DFT results

With WC, we obtain for NbTiO₄ [I4̄m2] a net magnetic moment μ of 0.11 μB/atom.

Calculations on RbCs₅Cl₆ [P3̄m1] with MACE-MPA-0 (machine-learned potential) yield an elastic stiffness constant C44 of 8.31 GPa.

Calculations on In₃AlSc₂N₆ [P1] with MACE-MPA-0 (machine-learned potential) yield a modulus of rigidity (Hill average) of 50.30 GPa, a VRH Young's modulus of 132.8 GPa, a maximum phonon frequency at Γ (simulation cell) of 585.0 cm^-1, an enthalpy of mixing ΔH_mix from the Cc end members ScIn₂N₃ and ScAl₂N₃ of 18.94 meV/atom, a Poisson's ratio (Voigt–Reuss–Hill average) of 0.320 and a longitudinal sound speed in the polycrystalline material of 6.056 km s⁻¹.

Calculations on the (101̄0) surface plane of zinc oxide (ZnO) (11.4 Å film) with SevenNet-l3i5+D3(BJ) (machine-learned potential) yield a surface energy γ of 1.16 J/m2.

Calculations on vanadium replacing Nb in NbTaC [P3m1] (1 in 9) with MACE-MPA-0 (machine-learned potential) yield a substitutional energy of 0.22 eV.

Calculations on the (100) surface of LiBeP [P4/nmm] (7.2 Å film) with DFT (PBE) yield an E_vac − E_CBM of 2.76 eV.

Calculations on the (112̄0) surface plane of AlScY₂O₆ [P6̄m2] (7.0 Å film) with DFT-LDA (remark: doubtful: it includes the strain energy of another functional's geometry) yield a surface energy γ of 1.35 J/m2.

Calculations on Sc replacing Ta (Sc(Ta)) in VTa₂C₃ [I4/mmm] (25% Sc) with r2SCAN meta-GGA yield a density of states within about 0.4 eV of the Fermi energy of 0.415 states/eV per atom.

Calculations on Ga₂In₂Se₃Te [P3m1] with PBE+D3(BJ) yield a bulk modulus of 27 GPa.

With DFT (PBEsol), we obtain for TaBiN₂S [P6̄m2] an enthalpy of formation of -0.44 eV atom⁻¹.

Calculations on Ni replacing Ga (Ni(Ga)) in AlGa₂As₃ [I4̄m2] (1 in 10) with SevenNet-l3i5 (machine-learned potential) yield a substitutional energy of 1.28 eV.

Calculations on Mg replacing Ti (Mg(Ti)) (site 2 of 3) in Ti₃ZrSi₄ [Pm] (1 in 12) with DFT (PBE) yield a substitutional energy of 2.26 eV.

With r2SCAN meta-GGA, we obtain for O replacing C (O(C)) (next to 6 Ta) in Hf₂Ta₃C₅ [I4/mmm] (10% O) a density of states within about 0.4 eV of the Fermi energy of 0.306 states/eV per atom.

With PBE+D3(BJ), we obtain for a freestanding sheet of tungsten ditelluride (WTe₂) [Pmn2₁] (2 layers) (remark: doubtful: the result may have an error that comes from the set-up or the analysis) an electron work function of 4.39 eV. Experimentally, WTe2 (Pmn21) has a work function of 4.9 eV ((001) face, laser ARPES).

Calculations on Ga substituting for Cd in Cd2ZnCl6 [P-3m1] (12.5% Ga) with r2SCAN+D3(BJ) yield a lattice parameter a of 3.717 Å, a unit-cell edge length c of 17.52 Å, a ⟨d⟩ from the doped site to its 6 NNs of 2.591 Å and a ΔV/V (per-atom volumes) of -0.367 %.

With rev-vdW-DF2, we obtain for Ru replacing Fe (Ru(Fe)) in FeScGe [P31m] (1 in 9) a density of states within about 0.4 eV of the Fermi energy of 0.923 states/eV per atom, a spin polarisation in the vicinity of the Fermi level of -42.07 %, a net spin magnetic moment per cell of 13.44 μB and a largest on-site spin moment of 1.994 μB.

Calculations on Na2BiSbO4 [C2] with MACE-MPA-0 (machine-learned potential) yield a bulk modulus of 37 GPa.

With DFT (PBEsol), we obtain for the (100) surface plane of PtCo₂Ir [I4̄m2] (5.5 Å film) a density of states within about 0.2 eV of the Fermi energy of 1.724 states/eV per atom and a spin polarisation in the vicinity of the Fermi level of -44.86 %.

With DFT (PBEsol), we obtain for neutral antisite Re on the Ga sublattice (Re(Ga)) in AlGaNi₄Re₂ [C2/m] (32-atom cell) a density of states within about 0.4 eV of the Fermi energy of 1.058 states/eV per atom.

With r2SCAN meta-GGA, we obtain for the (010) surface plane of Te₂GeO₆ [P2₁/c] (13.8 Å film) (remark: doubtful: it includes the strain energy of another functional's geometry) a surface energy γ of 0.96 J/m2.

With DFT (PBEsol), we obtain for a freestanding sheet of ReHf₂S₃Se₃ (remark: doubtful) an electron work function of 5.59 eV.

Calculations on TiZrGe₂Si₂ [C2] with DFT-LDA yield a density of states within about 0.2 eV of the Fermi energy of 0.355 states/eV per atom.

With DFT (PBEsol), we obtain for Al₂In₃P₂As₃ [R3m] an isotropic aggregate VS of 2.692 km s⁻¹ and a Debye temperature from elastic wave velocities of 306.0 K.

Calculations on the (100) surface plane of LaSi₂TaO₈ [I4̄m2] (10.3 Å film) with PBE0@PBE yield a calculated minimum direct energy gap of 5.765 eV.